DFT results

CdMg4O5 (I-4m2), +6.75% shear strain between [001] and [100] by r2SCAN -> mean distance to the nearest neighbour 1.993 Å, shortest distance from Mg to its first shell of neighbours 1.969 Å, longest distance from Mg to its first shell of neighbours 1.999 Å
NbVW (I4mm), on the lattice of VCrW by PBEsol -> calculated band gap 0.0 eV
Ca2IrH5 (I4mm) by LDA -> hole mass (harmonic mean over directions) 0.981 m_e
RbIBr2 (P6_3/mmc), fixed KIBr2 cell by HSE06 -> calculated smallest direct gap 3.038 eV
NbWRu6Si4 (I4/mmm), +1% axial strain in the [001] direction by HISS -> volume 13 Å³/atom
NbMoS3Se (P3m1), +0.75% uniaxial strain along [11-20] by rev-vdW-DF2 -> density of states within about 0.2 eV of the Fermi level 0.505 states/eV per atom, energy relative to the unstrained cell 0.554 meV/atom, uniaxial stress, positive in tension 1.183 GPa
CsRbSi2H4 (P1) by r2SCAN -> mean distance from Cs to its 5 nearest neighbours 3.110 Å
V3Zn6Al2Ga (C2/m) by r²SCAN+SOC -> density of states within about 0.4 eV of the Fermi level 0.332 states/eV per atom, energy of mixing from VZn2Ga and VZn2Al in the P4/mmm structure 0.795 meV/atom
SrRh2As2 (I4/mmm), +1.2% axial strain in the [001] direction by HSE06 -> volume 20 Å³/atom
Pb2SnSe2Te (P-3m1), +1.5% isotropic strain within the (10-10) plane by TM -> volume 30 Å³/atom
NiTi (P2_1/m), -2% axial strain in the [100] direction by PBEsol -> calculated band gap 0.0 eV; vs measured: unstrained NiTi (martensite, P21/m): band gap 0 eV (metallic, no gap)
Li2Tl2STeSe2 (P1) by MACE-MPA-0+D3(BJ) (machine-learned potential) -> shear modulus (Hill average) 11.33 GPa, Young's modulus (Hill average) 30.43 GPa, highest zone-centre vibration of the computed cell 406.4 cm⁻¹, energy of mixing from Li2Tl2STe3 and Li2Tl2SSe3 in the C2 structure 4.343 meV/atom, Poisson's ratio (Hill average) 0.343, longitudinal speed of sound in a polycrystal 2.881 km/s
Au2Al2SeS3 (P1) by SevenNet-0 (machine-learned potential) -> shear modulus (Hill average) 28.76 GPa, Young's modulus (Hill average) 75.13 GPa, highest zone-centre vibration of the computed cell 372.6 cm⁻¹, energy of mixing from AuAlS2 and AuAlSe2 in the P2/c structure 4.811 meV/atom, Poisson's ratio (Hill average) 0.306, longitudinal speed of sound in a polycrystal 3.999 km/s
ZnAs2 (I4_122) by PBEsol (remark: without LO-TO splitting) -> top optical phonon 258 cm-1
Ti3Mo2Pd (P4/mmm) by r2SCAN -> energy of formation -0.3 eV/atom
alpha-PbO2-type SnO2, applied [010]–[100] shear of +1.8% by HSE06 -> calculated band gap 3.1 eV; vs measured: SnO2 (Pbcn): band gap 3.74 eV (film, optical transmission)